Ru5Al3 in #65, lattice parameters set to Ni5Al3 values
functional: r2SCAN
mean density of states in a window of roughly ±0.2 eV centred on EF: 1.006 states/eV per atom

Zn4SSe2Te in #25
functional: PET-MAD-S 1.6 (machine-learned potential)
ΔEf: -0.82 eV/atom

Nb2Co2SiGe in #115
functional: r2SCAN
remark: doubtful
directionally averaged hole effective mass (harmonic mean): 0.573 mₑ

Y3Sc3C2 in #12, C2/m ordering, 61% unlike pairs
functional: PBEsol
lowest q = 0 optical phonon frequency ν_opt (minus sign if imaginary): 77.78 cm-1

Cr5B3 in #140, +0.75% biaxial strain parallel to (001)
functional: PBEsol
volume: 9.0 Å³ per atom
observed: unstrained Cr5B3 (I4/mcm): volume 9.91 Å³/atom (diffraction)

Cu2ZnSiSSe3 in #1
functional: PET-MAD-S 1.6 (machine-learned potential)
Hill-averaged shear modulus GH: 30.16 GPa
Young's modulus E in the Hill approximation: 79.04 GPa
VRH Poisson's ratio: 0.310
longitudinal sound speed in the polycrystalline material: 4.679 km s⁻¹
transverse sound velocity vt of the polycrystalline aggregate: 2.454 km s⁻¹
θD from the mean sound velocity: 299.6 K

CrMo3C2N2 in #156
functional: PBEsol
lowest q = 0 optical phonon frequency ν_opt (minus sign if imaginary): 138.0 cm-1

TaNiB in Cmcm, at 4 GPa
functional: MACE-MPA-0 (machine-learned potential)
volume: 11.0 Å³ per atom